DFT results

formula & symmetry & system & theory & remark & result & experimental value \\
\hline
Al$_{2}$Ga$_{2}$InAs$_{5}$ & Imm2, no. 44 & - & DFT (r2SCAN) & - & speed of sound (longitudinal, polycrystalline) 5.158 km s⁻¹; polycrystalline transverse sound velocity 2.971 km s⁻¹; Debye temperature from elastic constants 341.3 K & - \\
Ta3Nb3As3Sb2P & C2 & - & DFT (PBEsol) & - & formation enthalpy -0.49 eV/atom & - \\
Ba$_{2}$O$_{5}$I & C2, no. 5 & - & DFT (r2SCAN) & - & atomic volume 21.1 Å³/atom & - \\
WTa$_{2}$O$_{8}$ & Cm, no. 8 & (001) plane strained biaxially by +2.25%, remaining dimensions unchanged & hybrid DFT (HSE06) & doubtful: the cell isn't fully relaxed & computed minimum vertical band gap 3.385 eV; elastic strain energy 25.28 meV/atom; average in-plane normal stress (+ tensile, − compressive) 12.15 GPa & - \\
NbAlCa$_{2}$O$_{6}$ & Fm$\bar{3}$m, no. 225 & - & DFT (PBEsol) & - & Voigt-Reuss-Hill Poisson ratio ν$_{VRH}$ 0.257; speed of sound (longitudinal, polycrystalline) 8.650 km s⁻¹; polycrystalline transverse sound velocity 4.950 km s⁻¹; Debye temperature from elastic constants 731.5 K & - \\
AlAu$_{4}$Mg$_{3}$ & P4/mmm, no. 123 & - & hybrid DFT (HSE06) & - & computed VBM–CBM gap 0.00 eV & - \\
AuSbSe$_{2}$ & R$\bar{3}$m, no. 166 & - & PET-OMAD-S (machine-learned potential) & - & single-crystal elastic constant C11 37.96 GPa; single-crystal elastic constant C12 30.18 GPa; single-crystal elastic constant C13 50.88 GPa; single-crystal elastic constant C33 134.4 GPa; single-crystal elastic constant C44 1.41 GPa & - \\
Zr2CS & R3m & - & OFR2 & - & atomic volume 15.3 Å³/atom & Zr2CS (P63/mmc): volume = 15.12 Å³/atom (diffraction) \\
Mg$_{4}$RbP$_{2}$As & P4/mmm, no. 123 & - & r²SCAN+D3(BJ) & - & atomic volume 24.3 Å³/atom & - \\
SnZrO$_{4}$ & Cmmm, no. 65 & under an applied pressure of 8 GPa & HISS & - & lowest ω$_{opt}$(Γ) (< 0 if imaginary) 103.9 1/cm & - \\
orthorhombic PbCsBr$_{3}$ & Pnma, no. 62 & - & DFT (PBEsol) & - & computed VBM–CBM gap 2.75 eV & - \\
MoVZr & Imma, no. 74 & - & DFT (PBEsol) & - & electronic density of states near the Fermi level (within about 0.2 eV) 1.094 states/eV per atom; direction-averaged Drude plasma frequency 4.208 eV; orientation-averaged ρλ product 9.518 10⁻¹⁶ Ω m² & - \\
Ga$_{5}$In$_{2}$P$_{6}$Sb & R3m, no. 160 & - & PET-OMAD-S (machine-learned potential) & - & Voigt–Reuss–Hill shear modulus 30.84 GPa; Hill-averaged Young's modulus 80.43 GPa; single-crystal elastic constant C11 119.2 GPa; single-crystal elastic constant C12 46.20 GPa; single-crystal elastic constant C13 36.86 GPa; single-crystal elastic constant C33 138.4 GPa & - \\
Ga2B5As2Sb5 & R3m & - & MACE-MPA-0 (machine-learned potential) & doubtful: it relaxed to a cell whose proportions differ from the given one's by over 8% & Voigt–Reuss–Hill shear modulus 25.43 GPa; Hill-averaged Young's modulus 68.63 GPa; single-crystal elastic constant C11 114.4 GPa; single-crystal elastic constant C12 49.66 GPa; single-crystal elastic constant C13 63.79 GPa; single-crystal elastic constant C33 99.86 GPa & - \\
2H-CuYO$_{2}$ & - & -0.8% strain applied along the [0001] axis & DFT (r2SCAN) & - & lowest ω$_{opt}$(Γ) (< 0 if imaginary) 35.14 1/cm; average electronic part of the relative permittivity 4.650; isotropically averaged refractive index n(λ → ∞) 2.156; birefringence n$_{∥}$ − n$_{⊥}$ relative to the optic axis -0.162 & - \\
YInSe2 & R3m & - & PET-OMat-S (machine-learned potential) & without LO-TO splitting & highest optical phonon frequency at Γ 189 1/cm & - \\
AgAuMgBa & R3m, no. 160 & - & DFT (PBEsol) & - & formation enthalpy -0.45 eV/atom & - \\
InAg$_{2}$Ca & Fm$\bar{3}$m, no. 225 & under an applied pressure of 6 GPa & hybrid DFT (HSE06) & - & lowest ω$_{opt}$(Γ) (< 0 if imaginary) 83.96 1/cm & - \\
TlF & P4/nmm & at 2 GPa & rVV10 & without LO-TO splitting & highest optical phonon frequency at Γ 213 1/cm & - \\
H & Pa$\bar{3}$, no. 205 & under an applied pressure of 2 GPa & PBEsol+D3 & - & computed minimum vertical band gap 9.043 eV & H2 (solid, P63/mmc) at ambient pressure: band gap = 15.0 eV (solid molecular hydrogen) \\
Hg$_{2}$Cd$_{3}$S$_{5}$ & R3m, no. 160 & -2% strain applied along the [0001] axis & DFT (r2SCAN) & - & elastic strain energy 2.030 meV/atom; longitudinal stress in uniaxial tension (+) or compression (−) -1.251 GPa & - \\
Li2Ni3Si & R-3m & - & DFT (PBEsol) & - & single-crystal elastic constant C33 237.0 GPa; single-crystal elastic constant C44 63.24 GPa; Voigt-Reuss-Hill Poisson ratio ν$_{VRH}$ 0.269; speed of sound (longitudinal, polycrystalline) 6.466 km s⁻¹; polycrystalline transverse sound velocity 3.637 km s⁻¹; Debye temperature from elastic constants 526.2 K & - \\
Pt$_{8}$Ru$_{3}$Fe & C2/m, no. 12 & - & DFT (PBEsol) & not the ground state & computed VBM–CBM gap 0.00 eV & - \\
Li2MgZnH6 & R3 & at 3 GPa & evGW0@r²SCAN & - & computed minimum vertical band gap 5.174 eV & - \\
Ag$_{3}$SbS$_{2}$Se$_{2}$ & C2, no. 5 & - & PET-OMAD-S (machine-learned potential) & - & bulk modulus K 51 GPa & - \\
AuNi$_{5}$ & P4/mmm, no. 123 & - & DFT (PBEsol) & - & polycrystalline transverse sound velocity 2.593 km s⁻¹; Debye temperature from elastic constants 382.9 K & - \\
SnPb$_{2}$STe$_{2}$ & P3m1, no. 156 & (0001) biaxial strain, ε = -1.6% & DFT (r2SCAN) & - & a 4.376 Å; lattice parameter c 11.06 Å; calculated density 7.428 g/cc; mean nearest-neighbour distance 3.081 Å; minimum first-shell distance around Te 3.144 Å; largest Te–ligand distance in the first coordination shell 3.242 Å & - \\
SnCu$_{2}$S$_{3}$ & Imm2, no. 44 & - & DFT (r2SCAN) & without LO-TO splitting & highest optical phonon frequency at Γ 350 1/cm & - \\
Sn$_{2}$Pb$_{2}$SeTe$_{3}$ & R3m, no. 160 & (0001) biaxial strain, ε = +0.5% & hybrid DFT (HSE06) & doubtful: the cells may differ in a second way, such as a distortion that only some of them made, so their differences needn't come from the stated change & computed VBM–CBM gap 0.59 eV & - \\
TaWTiC$_{3}$ & P3m1, no. 156 & - & WC & - & formation enthalpy -0.58 eV/atom & - \\
In$_{4}$NP$_{3}$ & R3m, no. 160 & (0001) plane strained biaxially by +3%, remaining dimensions unchanged & DFT (r2SCAN) & doubtful: the average over energy may be far from the value at the Fermi level itself, and can even change the other way & electronic density of states near the Fermi level (within about 0.2 eV) 0.046 states/eV per atom & - \\
ZnCdMg$_{2}$Se$_{3}$S & Cm, no. 8 & - & DFT (r2SCAN) & - & hole effective mass (harmonic mean over directions) 0.558 m0; max. Γ phonon freq. (computed cell) 334.4 1/cm; Mg$_{2}$CdZnSe$_{4}$–Mg$_{2}$CdZnS$_{4}$ mixing energy (Cm endmembers as reference) -7.207 meV/atom & - \\